Calculated properties

According to r2SCAN, LiPrMg4Bi4 in P3m1 has a volume per atom of 28.8 Å3/atom.
According to r2SCAN, Ca4U2O9 in C2/c has a volume per atom of 14.7 Å3/atom.
At the r²SCAN+rVV10 level, MnTh2N2 in I4/mmm (NSP calculation) shows a volume per atom of 20.3 Å3/atom.
At the r2SCAN level, InCr3V2S8 in Cm shows a volume per atom of 18.4 Å3/atom.
At the PBE level, LiBr in R-3 shows a volume per atom of 35.3 Å3/atom. In the lab, LiBr (Fm-3m) shows a volume of 20.81 Å³/atom (diffraction).
According to r2SCAN, CoBe3 in I4/mmm has a volume per atom of 8.3 Å3/atom.
According to PBE, Y4Ir in P4/nbm has a volume per atom of 29.6 Å3/atom.
At the r2SCAN level, Ag2FeSnSe4 in I-42m shows a volume per atom of 26.3 Å3/atom.